{"compound": "L21 DyAg2In", "method": "GGA-PBEsol", "volume per atom [Å³ per atom]": 20.2, "experiment": "volume = 20.62 Å³/atom (diffraction)"}
{"compound": "Cu2HgSiSe3S", "space_group": "Cm", "method": "r²SCAN", "volume per atom [Å³ per atom]": 21.6}
{"compound": "Ti6SiC4", "space_group": "P63/mmc", "method": "r²SCAN", "volume per atom [Å³ per atom]": 12.0}
{"compound": "zinc-blende ZnSe", "space_group": "F-43m", "method": "HSE", "volume per atom [Å³ per atom]": 23.2, "experiment": "volume = 22.55 Å³/atom (diffraction)"}
{"compound": "Nb2Pd", "space_group": "Fmmm", "method": "r2SCAN+rVV10", "volume per atom [Å³ per atom]": 16.6}
{"compound": "LiIn5S8", "space_group": "F-43m", "method": "r2SCAN+rVV10", "volume per atom [Å³ per atom]": 22.4}
{"compound": "CuMg2AlSe4", "space_group": "Pmn21", "method": "r2SCAN+rVV10", "volume per atom [Å³ per atom]": 23.7}
{"compound": "La4Rh2Br3", "space_group": "P-3m1", "method": "r2SCAN+rVV10", "volume per atom [Å³ per atom]": 30.1}
{"compound": "Fe2Ga3", "space_group": "P-3m1", "method": "revTPSS", "volume per atom [Å³ per atom]": 14.1}
{"compound": "SrCu2GeSe4", "space_group": "Ama2", "method": "r²SCAN", "volume per atom [Å³ per atom]": 23.9}
{"compound": "Sc3CuAl3Si2", "space_group": "P-62m", "method": "r²SCAN", "volume per atom [Å³ per atom]": 16.7}
{"compound": "Pd6Ag5Ga", "space_group": "Immm", "method": "r²SCAN", "volume per atom [Å³ per atom]": 15.8}
{"compound": "wurtz-stannite Li2CdGeO4", "method": "r²SCAN", "volume per atom [Å³ per atom]": 11.7, "experiment": "volume = 11.65 Å³/atom (diffraction)"}
{"compound": "Sn2Nb2O7", "space_group": "P-1", "system": "no spin", "method": "r2SCANh", "volume per atom [Å³ per atom]": 14.8}
{"compound": "MgMo2O4", "space_group": "Fd-3m", "method": "r2SCANh", "volume per atom [Å³ per atom]": 11.7}
{"compound": "ReGa26As27", "space_group": "F-43m", "method": "r2SCANh", "volume per atom [Å³ per atom]": 22.6}
{"compound": "ZnNiPt2O6", "space_group": "Cmmm", "method": "r²SCAN", "volume per atom [Å³ per atom]": 10.6}
{"compound": "Nd5Co2O12", "space_group": "C2/m", "method": "r²SCAN", "volume per atom [Å³ per atom]": 13.9}
{"compound": "La6Ir2Cu", "space_group": "P-31m", "method": "r²SCAN", "volume per atom [Å³ per atom]": 34.2}
{"compound": "Ba6Cd2In", "space_group": "Fmmm", "method": "r²SCAN", "volume per atom [Å³ per atom]": 47.7}
{"compound": "Ga4SnSb2Te", "space_group": "I-4", "method": "r²SCAN", "volume per atom [Å³ per atom]": 29.4}
{"compound": "ZrMnPt6", "space_group": "Fm-3m", "method": "r²SCAN", "volume per atom [Å³ per atom]": 15.7}
{"compound": "Na2ZnCl2F2", "space_group": "I4/mmm", "method": "r2SCAN+rVV10", "volume per atom [Å³ per atom]": 16.5}
{"compound": "Bi4Te5S", "space_group": "R-3m", "method": "HSE06+D3", "volume per atom [Å³ per atom]": 30.9}
{"compound": "ThAl3", "space_group": "Pm-3m", "method": "r²SCAN", "volume per atom [Å³ per atom]": 21.6}
{"compound": "DyCuIn", "space_group": "P-62m", "method": "r²SCAN", "volume per atom [Å³ per atom]": 20.7}
{"compound": "Hf3Zn3N", "space_group": "Fd-3m", "method": "GGA-PBEsol", "volume per atom [Å³ per atom]": 14.9}
{"compound": "Ho2Be2SiO7", "space_group": "P-421m", "method": "r²SCAN", "volume per atom [Å³ per atom]": 10.3, "experiment": "volume = 10.52 Å³/atom (diffraction)"}
{"compound": "BiSb24As7S48", "space_group": "Cm", "method": "r2SCAN+D4", "volume per atom [Å³ per atom]": 24.5}
{"compound": "Ba3Al2Si3", "space_group": "Cmcm", "method": "r²SCAN", "volume per atom [Å³ per atom]": 28.3}
{"compound": "Zr3Sn", "space_group": "I-4", "method": "r²SCAN", "volume per atom [Å³ per atom]": 23.5, "experiment": "Zr3Sn (Pm-3n): volume = 22.31 Å³/atom (diffraction)"}
{"compound": "Cu2SeBr", "space_group": "I-42d", "method": "HSE06+D3", "volume per atom [Å³ per atom]": 21.1}